Computed values

r²SCAN+rVV10 run on monoclinic In5RbI6 [C2/m, No. 12] finished: calculated minimum direct band gap = 1.74 eV, calculated fundamental gap including spin–orbit effects = 1.68 eV
HSE06 run on trigonal ZnAgGdP2 [P3m1, No. 156] finished: calculated minimum direct band gap = 1.11 eV
HSE06 run on CaMnOS [Cmc21] finished: calculated minimum direct band gap = 3.80 eV
HSE06 run on tetragonal Mn2BaSb2 [I4/mmm, No. 139] finished: calculated minimum direct band gap = 1.08 eV, calculated fundamental gap including spin–orbit effects = 0.72 eV [measured: band gap = 0.41 eV (tetragonal ThCr2Si2-type, four-probe electrical resistivity)]
HSE06 run on monoclinic BaLi3Sb2 [C2/m, No. 12] finished: calculated minimum direct band gap = 0.93 eV, calculated fundamental gap including spin–orbit effects = 0.39 eV, calculated direct band gap with SOC = 0.87 eV
HSE06 run on monoclinic V4MnCuO12 [C2, No. 5] finished: calculated minimum direct band gap = 1.88 eV
HSE06 run on Sr2LaNp3N8 [Cm] finished: calculated minimum direct band gap = 1.77 eV
HSE06 run on RbCu2H3Se2O10 [C2/m] finished: calculated minimum direct band gap = 4.24 eV
HSE06 run on trigonal AlGa2La3O9 [P-3m1, No. 164] finished: calculated minimum direct band gap = 5.00 eV, calculated fundamental gap including spin–orbit effects = 4.75 eV
HSE06 run on triclinic chromium thiophosphate [P-1, No. 2] finished: calculated minimum direct band gap = 2.62 eV [measured: CrPS4 (C2): optical gap = 2.0 eV (few-layer flake, absorption edge from linear fit, differential reflectance)]
GW (G₀W₀@r²SCAN) run on monoclinic Al2InP3 [Cc, No. 9] finished: calculated minimum direct band gap = 2.77 eV, quasiparticle weight at the valence band maximum = 0.77, Z(CBM) = 0.80, calculated fundamental gap including spin–orbit effects = 2.57 eV, calculated direct band gap with SOC = 2.77 eV
r²SCAN+rVV10 run on tetragonal cesium hydrosulfide [I4/m, No. 87] finished: calculated minimum direct band gap = 3.81 eV
HSE06 run on monoclinic ethylenediammonium tetrachlorocadmate [P21/c, No. 14] finished: calculated minimum direct band gap = 4.91 eV, calculated fundamental gap including spin–orbit effects = 4.74 eV
HSE06 run on rhombohedral VMg2Lu3S8 [R-3m, No. 166] finished: calculated minimum direct band gap = 2.14 eV
HSE06 run on orthorhombic Li2KBO3 [Pnma, No. 62] finished: calculated minimum direct band gap = 5.97 eV, calculated fundamental gap including spin–orbit effects = 5.97 eV
HSE06 run on tetragonal BaSbSe2F [P4/nmm, No. 129] finished: calculated minimum direct band gap = 0.31 eV, calculated fundamental gap including spin–orbit effects = 0.19 eV, calculated direct band gap with SOC = 0.19 eV
r2SCAN run on BaPtO3 [C2/m] finished: calculated minimum direct band gap = 1.65 eV, calculated fundamental gap including spin–orbit effects = 1.46 eV
HSE06 run on Ba2SnS4 [P21/m] finished: calculated minimum direct band gap = 3.17 eV, calculated fundamental gap including spin–orbit effects = 3.16 eV, calculated direct band gap with SOC = 3.16 eV
HSE06 run on monoclinic BaCm2F8 [C2/m, No. 12] finished: calculated minimum direct band gap = 7.21 eV, calculated fundamental gap including spin–orbit effects = 6.28 eV
HSE06 run on Fr2CdFe(CN)6 [Fm-3m] finished: calculated minimum direct band gap = 5.65 eV, calculated fundamental gap including spin–orbit effects = 5.42 eV, calculated direct band gap with SOC = 5.62 eV
r2SCAN run on monoclinic RuLa2KO6 [P21/c, No. 14] finished: calculated minimum direct band gap = 1.62 eV
HSE06 run on orthorhombic Gd2FrF7 [Cmmm, No. 65] finished: calculated minimum direct band gap = 8.40 eV, calculated fundamental gap including spin–orbit effects = 8.07 eV
HSE06 run on C11H9N5O8 [Cc] finished: calculated minimum direct band gap = 2.53 eV, calculated fundamental gap including spin–orbit effects = 2.52 eV
r2SCAN run on Bi3AlSb2O11 [Pc] finished: calculated minimum direct band gap = 3.54 eV, calculated fundamental gap including spin–orbit effects = 3.10 eV
HSE06 run on triclinic InRbI3 [P-1, No. 2] finished: calculated minimum direct band gap = 2.94 eV, calculated fundamental gap including spin–orbit effects = 2.81 eV, calculated direct band gap with SOC = 2.81 eV
HSE06 run on monoclinic Am3Cr4LaO12 [Pm, No. 6] finished: calculated minimum direct band gap = 2.81 eV
HSE06 run on AuInSe2 [I-42m] finished: calculated minimum direct band gap = 2.72 eV, calculated fundamental gap including spin–orbit effects = 2.22 eV, calculated direct band gap with SOC = 2.70 eV
HSE06 run on Ca3Cr3(PO4)4 [P-1] finished: calculated minimum direct band gap = 4.62 eV
HSE06 run on trigonal RuMgCl6 [P-31m, No. 162] finished: calculated minimum direct band gap = 1.88 eV
HSE06 run on monoclinic SnCaI4 [P2/m, No. 10] finished: calculated minimum direct band gap = 3.14 eV, calculated fundamental gap including spin–orbit effects = 2.83 eV, calculated direct band gap with SOC = 2.95 eV
HSE06 run on monoclinic V2TiSr3O9 [C2, No. 5] finished: calculated minimum direct band gap = 2.02 eV
HSE06 run on triclinic C36H38 [P-1, No. 2] finished: calculated minimum direct band gap = 3.35 eV, calculated fundamental gap including spin–orbit effects = 3.36 eV